Calculated properties

As measured, Pb4V2O21Se6 (Fdd2) has a volume of 15.07 Å³/atom (296 K, diffraction). At the r2SCANh level, orthorhombic Pb4V2O21Se6 (Fdd2, No. 43) shows a cell volume per atom of 15.2 Å³ per atom. When YB4 (P4/mbm) is measured, the volume is 10.16 Å³/atom (diffraction). At the LDA level, tetragonal yttrium tetraboride (YB4) (P4/mbm, No. 127) shows a cell volume per atom of 9.7 Å³ per atom. At the HSE06+D3 level, monoclinic KSb5S8 (Pc, No. 7) shows a cell volume per atom of 24.1 Å³ per atom. In the lab, CdCr2S4 (Fd-3m) shows a volume of 19.05 Å³/atom (diffraction). According to GGA-PBEsol, spinel cadmium chromium sulfide has a cell volume per atom of 18.7 Å³ per atom. Measurements on PrH2 (Fm-3m) find a volume of 13.80 Å³/atom (diffraction). At the r²SCAN level, PrH2 (Fm-3m) shows a cell volume per atom of 14.3 Å³ per atom. At the HSE06+D3 level, Heusler FeCo2Ge shows a cell volume per atom of 11.3 Å³ per atom. In the lab, VCo3 (P6/mmm) shows a volume of 11.21 Å³/atom (diffraction). At the GGA-PBEsol level, VCo3 (P63/mmc) shows a cell volume per atom of 10.4 Å³ per atom. Experiment gives GaHfNi2 (Fm-3m) a volume of 13.81 Å³/atom (diffraction). According to optB86b-vdW, cubic GaHfNi2 (Fm-3m, No. 225) has a cell volume per atom of 13.8 Å³ per atom. In experiments on MnPt (P4/mmm), the volume is 13.79 Å³/atom (diffraction). According to r2SCANh, tetragonal platinum manganese (MnPt) (P4/mmm, No. 123) has a cell volume per atom of 14.9 Å³ per atom. When K2S (Fm-3m) is measured, the volume is 33.65 Å³/atom (diffraction). According to GGA-PBE, K2S (Fm-3m) has a cell volume per atom of 34.6 Å³ per atom. When InN (P63mc) is measured, the volume is 15.39 Å³/atom (diffraction). According to SCAN, wurtzite InN (P63mc) has a cell volume per atom of 15.5 Å³ per atom. Experimentally, FeCr2O4 (Fd-3m) has a volume of 10.50 Å³/atom (diffraction). At the GGA-PBE level, FeCr2O4 (Fd-3m) shows a cell volume per atom of 10.5 Å³ per atom.